Calculations on PdNi3Si4 [Pmc21] with DFT (r2SCAN) yield a volume of 13 Å³/atom.
Calculations on YHfFe2Co2 [Imm2] with MACE-MPA-0 (machine-learned potential) (remark: without LO-TO splitting) yield a highest zone-center phonon frequency of 262 cm-1.
With DFT (LDA), we obtain for Cs2FBr [P4/mbm] a computed smallest direct gap of 3.974 eV.
Calculations on BiFeAl2O6 [R3] with DFT (PBEsol) (remark: not the ground state; doubtful) yield a mean electron effective mass of 3.85 m_e.
Calculations on B2NAs [P-4m2] (on the lattice of B2NP) with WC yield a computed band gap of 0.0 eV.
Calculations on LaPb2NbO6 [P4/mmm] with DFT (PBE) yield a formation energy of -1.9 eV/atom.
With PET-OMAD-S+D3(BJ) (machine-learned potential), we obtain for Y2ScGaN4 [P2/m] a bulk modulus of 179 GPa.
Calculations on YAlO3 (yttrium orthoaluminate) [R32] (on the lattice of ScAlO3) with DFT (PBE) (remark: doubtful) yield a hole mass (harmonic mean over directions) of 1.596 m_e.
With MACE-MPA-0 (machine-learned potential), we obtain for MgLaLuO4 [I4mm] (at 1.5 GPa) a volume of 13 Å³/atom.
Calculations on CsCl-type HgMn [Pm-3m] with LDA (VWN) yield a net magnetic moment of 0.0 μB/atom.
With DFT (PBE), we obtain for Hf5TaN6 [Amm2] (-0.8% biaxial strain in the (001) plane) a longest distance from Hf to its first shell of neighbours of 2.294 Å and a strain normal to the (001) plane of 0.440 %.
With DFT (LDA), we obtain for YScN2 [P3m1] a computed band gap of 0.0 eV.
Calculations on AlGe2TaO6 [Fm-3m] (at 4 GPa) with DFT (LDA) yield a lattice constant a of 7.555 Å, a density of 6.919 g/cm³, a mean distance to the nearest neighbour of 2.013 Å, a shortest distance from Ge to its first shell of neighbours of 2.672 Å, a longest distance from Ge to its first shell of neighbours of 2.672 Å and a change in volume of -1.817 %.
With DFT (PBEsol), we obtain for TiIrAl2 [I4/mmm] a net magnetic moment of 0.3 μB/atom.
Calculations on LiSrTiH6 [F-43m] with DFT (PBE) yield a formation energy of -0.2 eV/atom.
With DFT (PBE), we obtain for KH2PO3S [Cm] (+3% biaxial strain in the (100) plane, other dimensions held) a computed band gap of 4.6 eV.
With DFT (PBEsol), we obtain for a nanosheet of GeS (germanium monosulfide) (-0.8% uniaxial strain in its plane, at right angles to a shortest lattice vector) an electron affinity of 3.3 eV.
With Tersoff (force field), we obtain for SiO2 (silica) [Cc] (at 4 GPa) a volume of 15 Å³/atom. Measurements on SiO2 (Cc) at ambient pressure find a volume of 14.74 Å³/atom (diffraction).
Calculations on TiNbN2 [Pmm2] with DFT (PBEsol) yield a volume of 10 Å³/atom.
Calculations on diamond (carbon) with HSE06@PBE yield a computed smallest direct gap of 6.899 eV. Experiment gives it a smallest direct gap of 7.4 eV (diamond, 300 K).
With DFT (PBE), we obtain for T′-praseodymium cuprate [I4/mmm] (+2.4% biaxial strain in the (001) plane) a net magnetic moment of 0.5 μB/atom.
Calculations on GdZnTl [P63/mmc] (+1.6% biaxial strain in the (0001) plane) with DFT (r2SCAN) yield a net magnetic moment of 2.5 μB/atom.
With DFT (PBEsol), we obtain for BiScO3 (bismuth scandate) [P3m1] (remark: doubtful: the cell is unstable against strain in DFT) an elastic constant C11 of 182.4 GPa, an elastic constant C12 of 169.3 GPa, an elastic constant C13 of 107.2 GPa, an elastic constant C33 of 133.3 GPa and an elastic constant C44 of 66.37 GPa.
With DFT (LDA), we obtain for Bi2O2Se (bismuth oxyselenide) [I4/mmm] (+3.6% biaxial strain in the (110) plane, other dimensions held) a computed band gap of 0.2 eV.